DFT results

compound	symmetry	case	experimental value	theory	result
Mn3SnSe5	C2221, orthorhombic	-	-	r²SCAN+rVV10	magnetic moment per atom 0.0 μB/atom
Ti2RuBeP2	P-4m2, tetragonal	-	-	r²SCAN+rVV10	magnetic moment per atom 0.0 μB/atom
YScCo2Ge4	Amm2, orthorhombic	spin polarisation off	-	DFT (r2SCAN)	volume per atom 17 Å3/atom
Cs2CuIr(CN)6	Fm-3m, cubic	-	-	r²SCAN+rVV10	formation energy from the elements -0.1 eV per atom
PbBi2O4	I4/mmm, tetragonal	-	-	r²SCAN+rVV10	volume per atom 18 Å3/atom
diiron carbide (Fe2C)	Pnnm, orthorhombic	-	Fe2C (χ, C2/c): saturation moment per atom 1.17 μB	DFT (PBE)	magnetic moment per atom 1.1 μB/atom
MnMo2O4	R-3m, rhombohedral	element: Mo	-	PBEsol+U+V (U and V by linear response)	largest magnetic moment on any atom calculated with PBEsol+U+V 4.08 Bohr magnetons
LaCu3Ga4O12	C2/m, monoclinic	-	-	DFT (r2SCAN)	formation energy from the elements -1.7 eV per atom
FeMoCl6	P2	-	-	r²SCAN+U+rVV10	computed energy gap 1.3 eV
NaMnB2O5	C2/c, monoclinic	ion: Na, by: vacancy, directions: 1	-	a learned potential (on structures that it relaxed and DFT didn't)	ML-potential V_Na hopping barrier E_mig for the easiest percolating pathway 1.41 eV
TaIr3Ge4	Pm	no spin	-	DFT (r2SCAN)	volume per atom 16 Å3/atom
wurtzite lithium bromide	-	-	LiBr (Fm-3m): volume 20.81 Å³/atom (diffraction)	r²SCAN+D4	volume per atom 25 Å3/atom
CsH2AsO4	Fdd2	-	-	hybrid DFT (HSE06)	computed energy gap 6.1 eV
Mg3CdS4	R-3m, rhombohedral	-	-	hybrid DFT (HSE06)	volume per atom 18 Å3/atom
RbSn2Br5	I4/mcm, tetragonal	-	-	r²SCAN+rVV10	mass per unit volume 4.71 g/cm^3; energy above the convex hull of competing phases -17 meV per atom; cohesive energy of the solid 3.06 eV per atom
Eu2Ni3Si5	Ibam, orthorhombic	-	-	DFT (PBE)	magnetic moment per atom 0.0 μB/atom
Sc2FeSi2	P4/mbm, tetragonal	-	-	DFT (r2SCAN)	max. atomic moment 2.36 Bohr magnetons; μ0M 0.00 T; absolute spin polarisation at the Fermi level 0.0 %; energy of the lowest non-ferromagnetic order relative to the ferromagnetic state -36 meV per magnetic atom
Cs5GdSe4	Pmmn, orthorhombic	-	-	DFT (PBE)	mass per unit volume 3.68 g/cm^3; energy above the convex hull of competing phases 25 meV per atom; cohesive energy of the solid 3.10 eV per atom
FeGa2	I4/mmm	no spin	-	DFT (r2SCAN)	volume per atom 15 Å3/atom
Os2WTe3	P4/mmm, tetragonal	-	-	DFT (r2SCAN)	max. atomic moment 0.54 Bohr magnetons; μ0M 0.12 T; absolute spin polarisation at the Fermi level 23 %; energy of the lowest non-ferromagnetic order relative to the ferromagnetic state 12 meV per magnetic atom
ThN2Br2	Immm, orthorhombic	-	-	rev-vdW-DF2	formation energy from the elements -1.1 eV per atom
Ca2AlTaO6	R-3, rhombohedral	-	-	hybrid DFT (HSE06)	magnetic moment per atom 0.0 μB/atom
Nb2Ni3Sb3	Imm2	-	-	DFT (r2SCAN)	volume per atom 19 Å3/atom
K2Na2BeP2	R-3m	-	-	HSEsol	computed smallest direct gap 1.59 eV; mass per unit volume 1.69 g/cm^3; energy above the convex hull of competing phases 34 meV per atom